Sr2CeZrN4 (space group No. 13), m/n superlattice, m = 2, n = 2 | r2SCAN+rVV10 | calculated bandgap: 1.02 eV
V4Cr (space group R-3m) | LDA | calculated bandgap: 0.00 eV
BaSrCaSnO (space group No. 25), m/n superlattice, m = 2, n = 2 | HSE06 | calculated bandgap: 0.00 eV
Ag4PtAu (space group No. 164), m/n superlattice, m = 1, n = 1 | HSE06 | calculated bandgap: 0.00 eV
K4Sn2Ge2As2SbP (space group No. 8), m/n superlattice, m = 1, n = 1 | LDA (remark: doubtful: the gap is so narrow that the bands may be crossed or inverted) | calculated bandgap: 0.14 eV
CoCu2Ni2 (space group No. 107) | r²SCAN | calculated bandgap: 0.00 eV
Cr4CoRh (space group No. 216), m/n superlattice, m = 1, n = 1 | PBEsol | calculated bandgap: 0.00 eV
Ga2B2N3Sb (space group R3m) | optB88-vdW | calculated bandgap: 0.00 eV
ZrNb2N (space group P4/nmm) | HSE06 | calculated bandgap: 0.00 eV
ZnHgAs2P2 (space group No. 17), m/n superlattice, m = 2, n = 2 | HSE06 | calculated bandgap: 0.34 eV
Ti4PdCu (space group No. 65) | LDA | calculated bandgap: 0.00 eV
SnAt2, atomically thin sheet, parallel bilayer, At-on-Sn stacking | sX-LDA | calculated bandgap: 1.89 eV
Zr2PtCo3Si2Ge2 (space group Pmm2), 1 + 1 superlattice | HSE06 | calculated bandgap: 0.00 eV
MgCoPtSi2 (space group No. 12), m/n superlattice, m = 1, n = 1 | vdW-DF-C09 | calculated bandgap: 0.00 eV
Sn2Ge2SPoTe2 (space group No. 42), m/n superlattice, m = 1, n = 1 | HSE06 | calculated bandgap: 0.22 eV
Hf4ZrTiN2 (space group No. 65), m/n superlattice, m = 1, n = 1 | HSE06 | calculated bandgap: 0.00 eV
CoRu2Sb (space group P4/mmm) | v2-sregTM (remark: not the ground state) | calculated bandgap: 0.00 eV
LaYCd6 (space group No. 123), m/n superlattice, m = 3, n = 3 | HSE06 | calculated bandgap: 0.00 eV
Ti2Mn (space group No. 139) | AM05 | calculated bandgap: 0.00 eV
TaVPd (space group No. 11), m/n superlattice, m = 2, n = 2 | PBEsol | calculated bandgap: 0.00 eV
Zr3GaC (space group No. 63) | WC | calculated bandgap: 0.00 eV
MgAl2S4 (space group No. 82) | r²SCAN | calculated bandgap: 3.85 eV [experiment: MgAl2S4 (Pnma): band gap = 4.33 eV (single crystal, 13 K, optical absorption)]
BiSbNb2O8 (space group Cm), 1 + 1 superlattice | M06 | calculated bandgap: 3.82 eV
Cu2AlGaO4 (space group P2/m), 1 + 1 superlattice | TPSS | calculated bandgap: 1.48 eV [experiment: CuAl0.5Ga0.5O2 (alloy, R-3m): band gap = 2.84 eV (optical absorption)]
Ga2TeSe, atomically thin sheet, 2L, θ = 180°, Se atop Te | HSEsol | calculated bandgap: 1.67 eV
LaNiCuSi2 (space group No. 129) | LDA | calculated bandgap: 0.00 eV
HfZrSSe3 (space group No. 6) | r2SCAN0 | calculated bandgap: 2.08 eV
PdRu (space group No. 164), m/n superlattice, m = 4, n = 4 | HSE06 | calculated bandgap: 0.00 eV
BaCaO4 (space group No. 67), m/n superlattice, m = 2, n = 2 | B1WC | calculated bandgap: 3.82 eV
Ta4W2TiAl (space group P4/mmm), 2 + 2 superlattice | r²SCAN | calculated bandgap: 0.00 eV
YLuBi2O8 (space group No. 2), m/n superlattice, m = 2, n = 2 | DD-RSH-CAM+SOC (remark: doubtful: the result may owe much to the strain of another method's geometry) | calculated bandgap: 3.42 eV
Ti2Ir2SiGe (space group P-6m2) | WC | calculated bandgap: 0.00 eV